First-principles data

[r2SCAN+D3(BJ)-ATM] ordered Hf₀.₅Ti₀.₅VSeTe₃ in P1: magnetic moment = 0.24 μ_B/atom
[HSE06+D3] C₄S₆ in P2₁/c, -3% biaxial strain in the (010) plane: computed bandgap energy = 2.54 eV
[HSE06] Sc₂In₃BN₆ in P3m1: computed bandgap energy = 1.62 eV
[SevenNet-0 (machine-learned potential)] UIrGa5 in P4/mmm, +1.5% uniaxial strain along [100]: V/N = 18.4 Å3/atom [measured: unstrained UIrGa5 (P4/mmm): volume = 17.96 Å³/atom (diffraction)]